First-principles data

When Cs2NaTlF6 (space group Fm-3m) is calculated with r²SCAN, the static dielectric constant is 7.2. We ran HSE06 on ordered Mg0.125Cd0.5Hg0.375S (space group P3m1) and found that its theoretical band gap is 1.33 eV. When NbSnSSe3 (space group P3m1) is calculated with vdW-DF-cx, the density of states within about 0.2 eV of the Fermi level is 0.664 states/eV per atom. We ran HSE06 on Co4Si (space group I4/m) (under uniaxial strain of -1% in the [001] direction) and found that its density of states within about 0.2 eV of the Fermi level is 0.232 states/eV per atom, its spin polarisation near the Fermi level is 16.13 %, its largest spin moment on one atom is 1.821 μB, its energy relative to the unstrained cell is 0.440 meV/atom and its uniaxial stress, positive in tension is -1.038 GPa. We ran LAK on Li3Nb2BiO9 (space group P-3m1) and found that its hole mass (harmonic mean over directions) is 1.714 m_e. Experiment gives Ta (Im-3m) a volume of 18.01 Å³/atom (diffraction). When Ta (space group Im-3m) is calculated with PBEsol, the volume is 17.7 Å³ per atom. When ordered In0.8Al0.2Sb (space group I-4m2) is calculated with PET-OMAD-S (machine-learned potential), the bulk modulus is 43 GPa. When RhPt (space group R-3m) is calculated with optB86b-vdW (remark: doubtful: it includes the strain energy of another functional's geometry), the formation energy is 0.00 eV per atom. We ran WC on PbB2SeS3 (space group C2) and found that its theoretical band gap is 2.06 eV. Experiment gives unstrained Mg3BN3 (P63/mmc) a volume of 12.46 Å³/atom (diffraction). We ran PBEsol on Mg3BN3 (space group P63/mmc) (+1.5% biaxial strain in the (0001) plane) and found that its volume is 12.7 Å³ per atom. When NiSe6Br2 (space group P-1) is calculated with rVV10, the volume is 26.6 Å³ per atom. When GaZrN2 (space group C2/m) is calculated with MACE-MPA-0 (machine-learned potential), the volume is 11.5 Å³ per atom. We ran PET-MAD-S 1.6 (machine-learned potential) on Ti2ZrVGe2 (space group P-4m2) (remark: without LO-TO splitting) and found that its highest zone-center phonon is 315 cm⁻¹. In experiments on CdO (Fm-3m), the highest zone-centre phonon is 262 cm⁻¹ (rocksalt, infrared measurements). When CdO (space group Fm-3m) is calculated with AM05 (remark: without LO-TO splitting), the highest zone-center phonon is 251 cm⁻¹. Experimentally, unstrained PtMn (P4/mmm) has an ordered moment of 4.3 μB (powder, for Mn, 295 K, neutron diffraction). We ran PBEsol on PtMn (space group P4/mmm) (under uniaxial strain of -0.8% in the [001] direction) (remark: doubtful: the run may have ended in a false, metastable or unconverged electronic or spin state) and found that its density of states within about 0.4 eV of the Fermi level is 0.629 states/eV per atom, its highest zone-centre vibration of the computed cell is 238.9 cm⁻¹ and its largest spin moment on one atom is 3.502 μB. We ran PBEsol on TiMoCu (space group P4/nmm) and found that its density of states within about 0.2 eV of the Fermi level is 0.527 states/eV per atom, its shear modulus (Hill average) is 88.42 GPa, its Young's modulus (Hill average) is 229.4 GPa, its elastic constant C11 is 310.7 GPa, its elastic constant C12 is 144.7 GPa and its elastic constant C13 is 119.0 GPa. We ran MGGAC on Ge3S4Se2 (space group P3m1) and found that its theoretical smallest direct gap is 1.314 eV. When Ag2BiGaSe4 (space group I-4) is calculated with r²SCAN+D3(BJ), the theoretical smallest direct gap is 1.797 eV. When Ti3Ga (space group Pmmn) is calculated with LDA (VWN), the density of states within about 0.2 eV of the Fermi level is 0.963 states/eV per atom. We ran LDA on ordered Hf0.5Ti0.5S2 (space group C2/c) (remark: doubtful: it includes the strain energy of another functional's geometry) and found that its formation energy is -1.55 eV per atom. When Cs2PdH4 (space group P4_2/mnm) (under uniaxial strain of +3.6% in the [001] direction) is calculated with r²SCAN, the volume is 24.9 Å³ per atom. When ordered Rb0.5Li0.5GaS2 (space group I-4) is calculated with PET-OMAD-S (machine-learned potential), the lowest optical phonon at the zone centre (negative if imaginary) is 61.59 cm⁻¹. We ran PET-MAD-S 1.6 (machine-learned potential) on ordered Mg0.5Zn0.5O (space group I4_1/amd) (under uniaxial strain of -2.4% in the [001] direction) and found that its volume is 9.5 Å³ per atom. In experiments on YCo4Ga (alloy, P6/mmm), the saturation moment per atom is 0.7167 μB (4 K, magnetisation to 9 T). We ran r²SCAN on YCo4Ga (space group F-43m) and found that its magnetic moment is 1.09 μB per atom. We ran r²SCAN on AuPd2In3 (space group P4/mmm) and found that its phonon-limited resistivity at 300 K is 17.7 μΩ cm. When Sc2SnSe (space group R-3m) is calculated with LDA, the bulk modulus is 83 GPa. We ran N12 on Al3BN2P2 (space group Pm) and found that its formation energy is -0.59 eV per atom. When BaBiAsO6 (space group P312) is calculated with r²SCAN, the lattice constant a is 5.277 Å, the lattice constant c is 5.786 Å, the density is 6.155 g/cm³ and the mean distance to the nearest neighbour is 1.978 Å. When InAlGaP3 (space group Cc) is calculated with r²SCAN+D3(BJ)-ATM (remark: doubtful: it includes the strain energy of another functional's geometry), the energy of mixing from InAl2P3 and InGa2P3 in the Cc structure is 1.888 meV/atom. When Sc2As (space group P4/nmm) is calculated with LDA, the elastic constant C33 is 235.3 GPa, the elastic constant C44 is 63.28 GPa, the Poisson's ratio (Hill average) is 0.230, the longitudinal speed of sound in a polycrystal is 6.168 km/s, the transverse speed of sound in a polycrystal is 3.653 km/s and the elastic Debye temperature is 454.9 K. We ran r²SCAN-L on L12 Pt3In (space group Pm-3m) (+1.6% (111) biaxial strain, out-of-plane dimension fixed) and found that its density of states within about 0.2 eV of the Fermi level is 0.821 states/eV per atom, its mean Fermi velocity is 3.772 10⁵ m/s, its energy relative to the unstrained cell is 10.44 meV/atom and its mean in-plane stress, positive in tension is 6.187 GPa. In the lab, unstrained CaCO3 (R-3c) shows a volume of 12.29 Å³/atom (298 K, diffraction). We ran r²SCAN on calcite (CaCO3) (+0.75% (10-10) biaxial strain) and found that its volume is 12.4 Å³ per atom.